pseudocubic CdIn2Se4: theory against experiment

Density
- calculated, HSE06+D3: 5.65 g/cm³
- calculated, r2SCAN+rVV10: 5.46 g/cm³
- calculated, HSEsol: 5.54 g/cm³
- calculated, DFT-PBEsol: 5.519 g/cm³
- calculated, DFT-r2SCAN: 5.32 g/cm³
- calculated, DFT-PBE: 5.148 g/cm³
- measured: 5.54 g/cm³ (tetragonal pseudocubic)

Lattice constant c
- calculated, DFT-PBEsol: 5.92 Å
- calculated, DFT-PBE: 6.084 Å
- calculated, DFT-r2SCAN: 6.031 Å
- measured: 5.82 Å (tP7 defect sphalerite superstructure)

Electron mass
- calculated, DFT-PBEsol: 0.111 m_e
- calculated, mBJ: 0.209 m_e
- calculated, DFT-r2SCAN: 0.15 m_e
- calculated, r2SCAN+rVV10: 0.16 m_e
- calculated, DFT (LDA): 0.105 m_e
- measured: 0.15 m_e (α, 300 K, thermoelectric power)

Lattice constant a
- calculated, DFT-r2SCAN: 5.835 Å
- calculated, DFT-PBEsol: 5.782 Å
- calculated, DFT-PBE: 5.891 Å
- measured: 5.815 Å (tetragonal pseudocubic, cell with a = c, XRD)
- measured: 5.823 Å (298 K, a = c)
- measured: 5.81 Å (α, 300 K)

Band gap
- calculated, DFT-r2SCAN: 1.35 eV
- calculated, DD-r2SCANH with spin-orbit coupling: 2.03 eV
- calculated, HSEsol: 1.76 eV
- calculated, DD-r2SCANH: 2.10 eV
- calculated, DFT-PBE: 0.86 eV
- calculated, PBE0: 2.46 eV
- calculated, revTPSS: 1.10 eV
- calculated, DFT-PBEsol: 0.87 eV
- calculated, GLLB-SC: 1.94 eV
- calculated, GW (G0W0 from r2SCAN): 2.10 eV
- calculated, DFT (LDA): 0.76 eV
- calculated, B3LYP: 1.87 eV
- calculated, mBJ: 1.87 eV
- calculated, DFT-HSE06: 1.82 eV
- measured: 1.55 eV (α, indirect, photoconductivity)

Direct gap
- calculated, mBJ: 1.87 eV
- calculated, AM05: 0.92 eV
- calculated, revTPSS: 1.11 eV
- calculated, G0W0 from r2SCAN: 2.10 eV
- calculated, B3LYP: 1.88 eV
- calculated, DFT (LDA): 0.75 eV
- calculated, TASK: 2.09 eV
- calculated, WC: 0.81 eV
- calculated, HSE06@PBE: 1.69 eV
- calculated, PBE+D3(BJ): 0.93 eV
- calculated, DFT-PBEsol: 0.88 eV
- calculated, DFT-HSE06: 1.82 eV
- calculated, DFT-r2SCAN: 1.35 eV
- calculated, PBE0: 2.47 eV
- measured: 1.72 eV (smallest direct gap, photocurrent spectral response in a photoelectrochemical cell)
- measured: 1.73 eV (smallest direct gap, α, absorption edge)